First-principles data

* monoclinic Sn₂Ge₅Si [Pm], under uniaxial strain of +4.5% in the [100] direction, other dimensions fixed: DFT-PBEsol strain energy Es 16.09 meV/atom, σ_uniaxial (tensile > 0) 4.509 GPa
* rhombohedral LaFeO₃, at a pressure of 2 GPa: DFT-PBE magnetic moment 0.00 μB/atom [experimental value: LaFeO3 (orthorhombic perovskite, Pnma) at ambient pressure: saturation moment per atom 0.0088 μB (single crystal, in a saturating field, weak ferromagnetic moment of canted antiferromagnet, bulk)]
* h-ScN [P63/mmc]: PET-MAD-S 1.6+D3(BJ) (machine-learned potential) mean atomic volume 13.2 A^3/atom [experimental value: ScN (Fm-3m): volume 11.39 Å³/atom (diffraction)]
* GaSe, sheet, +1.5% uniaxial strain along a shortest lattice vector, other dimensions held: DFT (LDA) electron effective mass m* 0.14 m_e